DFT results

* Al₃Sb₂As in Cmcm, ε_[001] = -2.4%, uniaxial: r²SCAN V/N 21.4 Å^3/atom
* Ba4Al6O12Te in I-43m: DD-r2SCANH theoretical band gap Eg 4.88 eV
* Mn₂NbZrGe₂ in P4mm: LDA (remark: doubtful: it includes the strain energy of another functional's geometry) enthalpy of formation -0.43 eV/atom
* CoLa₂Ba in R-3m: r²SCAN stiffness matrix element C44 2.25 GPa
* C₆H₁₅N₃O₇ in P2₁, P = 2 GPa: HSE06+D3(BJ) theoretical band gap Eg 5.46 eV
* PbSiO₄ in F-43m: PBEsol V/N 24.2 Å^3/atom
* Sn₂Cu₃Co₃ in Pmmm, ε_[010] = +2%, uniaxial: vdW-DF-cx total magnetic moment per atom 0.21 μB per atom
* InScBr₆ in Fm-3m: r²SCAN enthalpy of formation -1.39 eV/atom
* ZnCrTi₂ in P4/mmm: AM05 V/N 14.2 Å^3/atom
* Sc₅RbTe₈ in C2/m, ε_[100] = -2%, uniaxial: r²SCAN d_max from Rb to its first coordination shell 4.200 angstrom, avg. transverse strain εT 0.537 %
* Sc₈AsPBi₆ in Immm, -0.5% biaxial strain parallel to (100): r²SCAN V/N 25.0 Å^3/atom
* GeSiO4 in Cmmm: LDA V/N 8.5 Å^3/atom
* CdGeI₄ in C2/m: rev-vdW-DF2 enthalpy of formation -0.75 eV/atom
* Cd2TaN3 in C2/m, +2.4% uniaxial strain along [100]: PBEsol strain energy per atom 4.141 meV per atom, longitudinal stress in uniaxial tension (+) or compression (−) 4.335 GPa
* Ni₅Pt₂Co in I4/mmm, ε_[001] = -1.5%, uniaxial: PBEsol cell length a 3.717 angstrom, c 13.50 angstrom, D_calc 13.22 g/cm3, mean nearest-neighbor separation 2.464 angstrom, minimum first-shell coordination distance d_min of Pt 2.595 angstrom, d_max from Pt to its first coordination shell 2.628 angstrom
* D019 Fe₃Ge: r²SCAN DOS near EF (about ±0.2 eV) 0.529 states/eV per atom, spin polarization near the Fermi level -24.73 %, largest single-site spin moment (m_max) 2.633 μB [experimental value: ordered moment = 2 μB (hexagonal kagome, Mn3Sn type, for Fe)]
* Ni2CuGa in P4/mmm: PBEsol incompressibility 192 GPa
* Al₂Co₃Se₆ in R3: AM05 total magnetic moment per atom 0.67 μB per atom
* ZnCu₂Re in P4/mmm: PBEsol θD from elastic constants 313.1 K
* ordered SnS₀.₇₅Te₀.₂₅ in Amm2, -0.8% biaxial strain parallel to (100): mBEEF theoretical band gap Eg 0.00 eV
* thortveitite-type Mg₂P₂O₇: HSE06 theoretical min. direct gap 7.826 eV, median photon energy hν for optical transitions 15.24 eV
* Cu₄CoNb in F-43m, +1.5% biaxial strain parallel to (001): SevenNet-l3i5 (machine-learned potential) strain energy per atom 4.258 meV per atom, average in-plane stress (tensile positive) 3.483 GPa
* Ba2Pd6GaAs in R-3m, -1.5% uniaxial strain along [0001]: MACE-MPA-0 (machine-learned potential) V/N 22.6 Å^3/atom
* AlPt₂ in Pnma: r²SCAN DOS near EF (about ±0.4 eV) 0.348 states/eV per atom
* Pt₃Pd₃V₂ in Fmmm: r²SCAN incompressibility 215 GPa
* AmBr₃ in P6₃/m: HSE06 V/N 29.8 Å^3/atom
* karrooite (Ti₂MgO₅), -0.8% biaxial strain parallel to (010): TASK theoretical min. direct gap 3.709 eV [experimental value: unstrained Ti2MgO5 (pseudobrookite, Cmcm): band gap = 3.4 eV]
* Mn3Si in Pm-3n: LAK (remark: doubtful) enthalpy of formation -0.04 eV/atom [experimental value: Mn3Si (Fm-3m): formation enthalpy = -136.8 kJ/mol]
* CoNi5Si6 in Pmm2: mBEEF DOS near EF (about ±0.4 eV) 0.247 states/eV per atom
* Cd3HfRh8 in P3m1, on the lattice of Mg3HfRh8: r²SCAN mean nearest-neighbor separation 2.662 angstrom, mean distance d_avg of the 16 nearest atoms from the Cd site 3.032 angstrom
* C4H8N10O8 in P-1, at 3 GPa: LDA (remark: doubtful) electron effective mass 3.43 m0
* Mn4HgGaC2 in P-6m2: BEEF-vdW theoretical band gap Eg 0.00 eV